Simulation summary

crystal; symmetry; case; theory; remark; formation energy [eV per atom]; experiment
FeV2; I4/mmm, no. 139; -; LDA; -; -0.21; -
Sb3Te2; R-3m; -; PBEsol; -; -0.05; -
Ni2HfSi2; I4/mmm, no. 139; -; LAK; doubtful: it includes the strain energy of another functional's geometry; -0.67; -
Po2Bi2S; -; 2D sheet; PBEsol+D3; -; -0.16; -
Sn4AuNi; P4/mmm, no. 123; -; LDA; doubtful: it includes the strain energy of another functional's geometry; -0.17; -
BaRbP; F-43m, no. 216; -; HSE06; -; -0.70; -
ZnMgSbN3; Cm, no. 8; 2 + 2 superlattice; PET-OMat-S (machine-learned potential); -; -0.16; -
ordered GaP0.5As0.5; Cm, no. 8; -; LDA; -; -0.33; -
Pb2Pd2SeS; P21, no. 4; 4 + 4 superlattice; PBEsol; -; -0.37; -
1T-ZrTe2; P-3m1, no. 164; -; LDA; doubtful: it includes the strain energy of another functional's geometry; -0.87; formation enthalpy = -294.1 kJ/mol (powder, 298.15 K, fluorine combustion calorimetry)
V2BiInO8; I-4, no. 82; 1 + 1 superlattice; r2SCAN; -; -2.19; -
chalcopyrite InCuSe2; -; -; r2SCAN+D3(BJ); doubtful: it includes the strain energy of another functional's geometry; -0.54; formation enthalpy = -200 kJ/mol, or -0.52 eV/atom
PtPdB; Pmn21, no. 31; 1 + 1 superlattice; r2SCAN; -; -0.31; -
AuAgC2O6; R32, no. 155; 2 + 2 superlattice; SevenNet-l3i5 (machine-learned potential); -; -0.74; -
Cd3S2Se; Cc, no. 9; -; r2SCAN; -; -0.78; -
RhCuCo4Ti2; P4/mmm, no. 123; 1 + 1 superlattice; PBEsol; -; -0.33; -
Zr2PtCo3Si2Ge2; Pmm2; 1 + 1 superlattice; HSE06; -; -0.60; -
Y2H2ClI3; P3m1, no. 156; -; optB88-vdW; doubtful: it includes the strain energy of another functional's geometry; -1.66; -
Al2PtPdLaAg; P2/c, no. 13; 2 + 2 superlattice; SevenNet-l3i5 (machine-learned potential); -; -0.81; -
AlTe; Fm-3m; -; r2SCAN; -; -0.22; -
GaAlNi4Si2Ge4; P1, no. 1; 1 + 1 superlattice; HSE06; doubtful: it includes the strain energy of another functional's geometry; -0.31; -
Zn2RbCsSbP; P-3m1, no. 164; 2 + 2 superlattice; SCAN+rVV10; doubtful: it includes the strain energy of another functional's geometry; -0.41; -
ordered Fe3Al0.5Ga0.5; P4/mmm, no. 123; 1 + 1 superlattice; HSE06; doubtful: it includes the strain energy of another functional's geometry; -0.01; -
Li2AgAuP4; P1; 1 + 1 superlattice; N12; doubtful: it includes the strain energy of another functional's geometry; -0.22; -
AgRb2P; Cmcm, no. 63; -; MS-B86bl; doubtful: it includes the strain energy of another functional's geometry; -0.30; -
IrNbSi; F-43m, no. 216; -; r2SCAN; -; -0.86; -
Na2TiAlTe4; P-3m1; 1 + 1 superlattice; LDA; doubtful: it includes the strain energy of another functional's geometry; -0.70; -
Ga3Cu2Sc; P6/mmm, no. 191; -; PET-OMAD-S (machine-learned potential); -; -0.31; -
Rb2MnCl4; I4/mmm; -; r2SCAN; not the ground state; -2.02; -
BiAgSr; P63mc, no. 186; -; PET-MAD-S 1.6 (machine-learned potential); -; -0.72; -
SnInAu2; P-3m1, no. 164; 2 + 2 superlattice; PET-OMAD-S (machine-learned potential); -; -0.22; -
PtNiTi6; F4132, no. 210; 2 + 2 superlattice; WC; doubtful: it includes the strain energy of another functional's geometry; -0.43; -